Simulation summary

## LiO4I [I4_1/a], two-dimensional (2D) nanosheet, 5-layer slab
PBE0@PBE results
CBM depth below vacuum: 5.8 eV

## alpha-GeS, two-dimensional (2D) nanosheet, 2-layer slab
DFT (LDA) results
CBM depth below vacuum: 3.8 eV
measured: GeS (Pnma): electron affinity 4.11 eV (photoemission ionisation energy minus band gap)

## ordered In0.8Al0.2P0.6Sb0.4 [Cm], (010) facet, 8.5 Å thick
DFT-PBEsol results
CBM depth below vacuum: 4.0 eV

## TiSiO4 [Cmmm], (100) facet, 15.7 Å thick
DFT (LDA) results
CBM depth below vacuum: 7.0 eV

## PbSnSSe [P3m1], (11-20) facet, 4.1 Å thick
DFT-PBE results
CBM depth below vacuum: 3.5 eV

## ordered Hf0.5Zr0.5O2 [P2_1/m], (010) facet, 5.4 Å thick
DFT-PBEsol results
CBM depth below vacuum: 2.8 eV

## GaSb, (110) slab, ~11 Å thick, outermost Sb replaced by Bi
HSE06@PBE results
CBM depth below vacuum: 3.6 eV

## YAlN2 [R3m], (11-20) facet, 6.8 Å thick
DFT (LDA) results
CBM depth below vacuum: 2.4 eV